Simulation summary

compound  space group  case  theory  remark  computed band-gap energy [eV]  measured
Fe13Ge3  Pm-3m  -1.5% strain applied along the [110] axis  DFT-HSE06  -  0.00  -
LuN2  Fm-3m  in the NpN2 lattice  rMS-RPBEl  -  0.00  -
PtPd2Se6  C2/m  -  DFT-HSE06  -  0.00  -
MgCdSe2  P-4m2  in the MgCdS2 lattice  DFT-HSE06  -  2.83  -
RePd6Au2  C2/m  (010) plane strained biaxially by -0.5%  DFT-r2SCAN  -  0.00  -
Ni5CuSi4  P4/mmm  -  DFT-r2SCAN  -  0.00  -
CaMg6Lu  P-6m2  -  PBEsol+U  -  0.00  -
Ru2AgCu3  Amm2  uniaxial [001] strain of +3%, laterally clamped  r2SCAN+SOC  -  0.00  -
B-Ta2O5  C2/c  uniaxial [100] strain of -4.5%, laterally clamped  DFT-HSE06  -  4.94  unstrained Ta2O5 (phase not stated): band gap = 3.9 eV
Si2H4O2SSe  Pc  in the Ge2H4O2SSe lattice  DSH  -  5.56  -
Fe3CuPtNi7  Pmmm  -  DFT-HSE06  -  0.00  -
BaSrHfS4  Cmcm  -  DFT-HSE06  -  1.52  -
BSe  R-3m  -  DFT (LDA)  -  1.57  -
Pb4Cd2Se3Te3  Cm  pressure: 1.5 GPa  DFT-PBEsol  -  0.22  -
MgMnFe2N  P4/mmm  -  OFR2  -  0.00  -
C7H5NS5  P-1  -  PBEsol+D3(BJ)  -  1.05  -
wurtzite ZnTe  P63mc  -2.4% biaxial strain in the (10-10) plane, other dimensions held  TASK  -  2.54  ZnTe (P63mc): band gap = 2.3 eV (nanostructure, micro-photoluminescence of single nanowires at room temperature)
HgCdTe2  R3m  on the lattice of PbCdTe2  DFT-PBEsol  doubtful: the gap is so narrow that the bands may be crossed or inverted  0.06  -
SnH2F2  C2/c  -  DD-r2SCANH  -  8.24  -
SrNbO3  Pm-3m  in the SrRuO3 lattice  rSCAN  -  0.00  -
V4Se7S  P3m1  no spin  MS-PBEl  -  0.00  -
Mn2PtNiN  P4/mmm  pressure: 10 GPa  DFT-HSE06  -  0.00  -
Ag4Tl4S6TeSe  P1  +1.2% strain applied along the [001] axis  WC  -  0.00  -
Sn2SiSe3S  Cm  Cm-ordered, unlike-pair fraction 56%  DFT-HSE06  -  1.24  -